First-principles data

Q: What does DFT (PBE) give for BaCr5Se8 (#12)?
A: The computed energy gap is 0.00 eV.

Q: What does PBE0 give for BaSO3 (barium sulfite) (#11)?
A: The computed energy gap is 6.63 eV.

In the lab, LaIrSi2 (Cmcm) shows a band gap of 0 eV (oC16 (CeNiSi2 type), a metal, no gap).
Q: What does DFT (PBE) give for LaIrSi2 (#63)?
A: The computed energy gap is 0.00 eV.

Task: estimate the r2SCAN+U+rVV10 result for KVBr3 (#167).
Answer: computed energy gap 2.83 eV

Task: estimate the hybrid DFT (HSE06) result for Cs2Ba3Cu2Sb2S10 (#12).
Answer: computed energy gap 2.41 eV

Task: estimate the hybrid DFT (HSE06) result for ordered CsI0.8Br0.2 (#87).
Answer: computed energy gap 4.87 eV

When CoSb3 (Im-3) is measured, the band gap is 0.2 eV (skutterudite, approximate value).
Task: estimate the hybrid DFT (HSE06) result for CoSb3 (cobalt triantimonide) (#204).
Answer: computed energy gap 0.79 eV

Q: What does DFT (r2SCAN) give for Hf4Ta2O13 (#2)?
A: The computed energy gap is 3.97 eV.

Task: estimate the hybrid DFT (HSE06) result for Ca3AlSb3 (#62).
Answer: computed energy gap 0.97 eV

Q: What does DFT (r2SCAN) give for ZrFeCo4 (#216)?
A: The computed energy gap is 0.00 eV.

Task: estimate the hybrid DFT (HSE06) result for Na3SeS2 (#189).
Answer: computed energy gap 1.34 eV

Q: What does hybrid DFT (HSE06) give for YAgTe2 (#164)?
A: The computed energy gap is 1.14 eV.

Task: estimate the DFT (r2SCAN) result for NaNpF6 (#225).
Answer: computed energy gap 1.30 eV

Experimentally, MnGa2Se4 (defective chalcopyrite, I-4) has a band gap of 2.67 eV (single crystal, 0 K, temperature-dependent optical absorption).
Q: What does hybrid DFT (HSE06) give for MnGa2Se4 (manganese gallium selenide) (#121)?
A: The computed energy gap is 1.92 eV.

Measurements on NiB (Cmcm) find a band gap of 0 eV (metallic, no gap).
Q: What does DFT (PBE) give for NiB (nickel monoboride) (#62)?
A: The computed energy gap is 0.00 eV.

Experimentally, Li3PO4 (γ, Pnma) has a band gap of 8.0 eV (single crystal).
Q: What does DFT (r2SCAN) give for beta-Li3PO4 (Pmn21)?
A: The computed energy gap is 6.81 eV.

Q: What does r2SCAN+rVV10 give for SnBr2F2 (#139)?
A: The computed energy gap is 2.01 eV.

Q: What does hybrid DFT (HSE06) give for Ba3Zn2As4 (#12)?
A: The computed energy gap is 0.00 eV.

Q: What does DFT (r2SCAN) give for Li8GeO6 (#148)?
A: The computed energy gap is 5.09 eV.

Task: estimate the hybrid DFT (HSE06) result for TlCu2IBr2 (#63).
Answer: computed energy gap 3.03 eV

Task: estimate the DFT (r2SCAN) result for BaVS3 (barium vanadium sulfide) (#14).
Answer: computed energy gap 0.00 eV

Task: estimate the hybrid DFT (HSE06) result for Al(IO3)3 (P63).
Answer: computed energy gap 4.87 eV

Task: estimate the r2SCAN+rVV10 result for K2CaSc2S5 (#160).
Answer: computed energy gap 0.99 eV

Task: estimate the hybrid DFT (HSE06) result for Rb2KFeF5 (#25).
Answer: computed energy gap 3.28 eV